Experimentally, MgO (Fm-3m) has a volume of 9.33 Å³/atom (298 K, diffraction). When wurtzite MgO in P6_3mc is calculated with AM05, the cell volume per atom is 12.0 Å³ per atom.
We ran CHGNet 0.3.0 (machine-learned potential) on SiGe in P-6m2 and found that its cell volume per atom is 22.2 Å³ per atom.
We ran MACE-MPA-0 (machine-learned potential) on Al3Ru2Mg in P4/mmm and found that its lowest ω_opt(Γ) (< 0 if imaginary) is 95.60 cm^-1.
We ran PBEsol on K2GeBr4 in C2/m (biaxially strained by +1% in the (001) plane) and found that its lowest ω_opt(Γ) (< 0 if imaginary) is -34.02 cm^-1, its one-third of the trace of the high-frequency dielectric tensor is 4.044 and its orientationally averaged refractive index in the long-wavelength limit is 2.011.
As measured, unstrained ZnS (sphalerite, F-43m) has a band gap of 3.6 eV. We ran LDA on zinc-blende ZnS (biaxially strained by +1% in the (111) plane) and found that its computed Eg is 2.23 eV.
We ran LDA on Se4I4BrCl3 in P1 (remark: doubtful) and found that its electron band mass is 0.46 m₀.
When PbMg2Se4 in I-42m is calculated with PBEsol, the bulk modulus B is 21 GPa.
When CuAg5 in Pmmm is calculated with LDA, the formation energy from the elements is 0.06 eV/atom.
We ran r2SCAN on Na2SiTeO6 in R3 and found that its cell volume per atom is 11.4 Å³ per atom.
We ran LDA on CdPb3Te4 in C2/m (remark: doubtful: the gap is so narrow that the bands may be crossed or inverted) and found that its computed smallest direct gap is 0.838 eV.
Experiment gives unstrained AgMgSb (I-4c2) a volume of 22.27 Å³/atom (diffraction). When beta-AgMgSb (biaxially strained by +1.5% in the (100) plane) is calculated with optB88-vdW, the cell volume per atom is 22.9 Å³ per atom.
We ran HISS on In2GeS in I-42d and found that its cell volume per atom is 27.2 Å³ per atom.
We ran MGGAC on CrNiF6 in R-3 (lattice parameters set to NiMoF6 values) and found that its magnetic moment is 0.00 Bohr magnetons per atom.
When Au2AgIn in I-4m2 is calculated with BLYP (remark: doubtful: it includes the strain energy of another functional's geometry), the formation energy from the elements is -0.02 eV/atom.
We ran PBEsol on NaCaBN2 in I-4m2 and found that its static k value is 5.8.
We ran HSE06 on CaLaZnNbO6 in P1 (remark: doubtful) and found that its electron band mass is 1.50 m₀.
We ran HSE06 on PbNa2GeSe4 in Cm (biaxially strained by +2.25% in the (010) plane) and found that its lowest ω_opt(Γ) (< 0 if imaginary) is 29.28 cm^-1.
When VP4 in C2/c (-1.6% biaxial strain in the (100) plane) is calculated with HSE06, the cell volume per atom is 15.0 Å³ per atom.
We ran vdW-DF-cx on YRbSTe in R3m and found that its electron band mass is 0.52 m₀.
When WVN in P31m is calculated with MACE-MPA-0 (machine-learned potential), the formation energy from the elements is -0.53 eV/atom.
When AgRb5O2Te in P4/mmm is calculated with r2SCAN (remark: without LO-TO splitting), the ω_max(Γ) is 522 cm^-1.
We ran r2SCAN+SOC on Ag2Au3Sn in P1 and found that its formation energy from the elements is -0.04 eV/atom.
We ran HSE06 on Cd4SbAsBr2 in I-4 (lattice parameters set to Cd4SbAsI2 values) and found that its mean nearest-neighbor separation is 2.746 Å and its average distance from the Br site to its 4 nearest neighbors is 3.089 Å.
When B2 CoGa in Pm-3m is calculated with optB86b-vdW, the computed Eg is 0.00 eV.